DFT results

* VMoN [P4/nmm]: SevenNet-0 (machine-learned potential) mean atomic volume 11.5 A^3/atom
* NiPt [R-3m], under biaxial strain of +0.75% in the (10-10) plane: r²SCAN mean atomic volume 13.5 A^3/atom
* HfO2 [C2/m]: GGA-PBEsol mean atomic volume 14.3 A^3/atom; vs observed: HfO2 (P21/c): volume = 11.53 Å³/atom (diffraction)
* K2NaGaI4 [P2/m]: HSE03 mean atomic volume 40.5 A^3/atom
* Sc3GaAlN5 [R3m]: GGA-PBEsol mean atomic volume 12.9 A^3/atom
* Ti6Al2P [P-62m]: PET-OMat-S (machine-learned potential) mean atomic volume 16.4 A^3/atom
* K2PtS2 [Cmc21], at 3 GPa: AM05 mean atomic volume 23.0 A^3/atom; vs observed: K2PtS2 (Immm) at ambient pressure: volume = 23.82 Å³/atom (diffraction)
* SrCaAg2Zn2Si4 [C222]: GGA-PBEsol mean atomic volume 18.5 A^3/atom
* ZrNbVN3 [P6_322]: DFT-LDA mean atomic volume 10.3 A^3/atom
* GdLaO2 [C2/m]: HSE mean atomic volume 15.9 A^3/atom
* CsCu4P3 [R-3m]: HSE mean atomic volume 18.8 A^3/atom
* VF5 [P4/n]: DFT-LDA mean atomic volume 11.8 A^3/atom; vs observed: VF5 (Pnma): volume = 14.16 Å³/atom (diffraction)
* YHTeSe [Pm]: rev-vdW-DF2 mean atomic volume 26.9 A^3/atom
* Cd2HgZnSe3S [Pmm2]: GGA-PBEsol mean atomic volume 25.8 A^3/atom
* Ti2VSn [P4/mmm]: HSE mean atomic volume 16.7 A^3/atom
* BaSrCa2Sb2O [I4mm], -1.2% biaxial strain in the (001) plane: rSCAN mean atomic volume 28.9 A^3/atom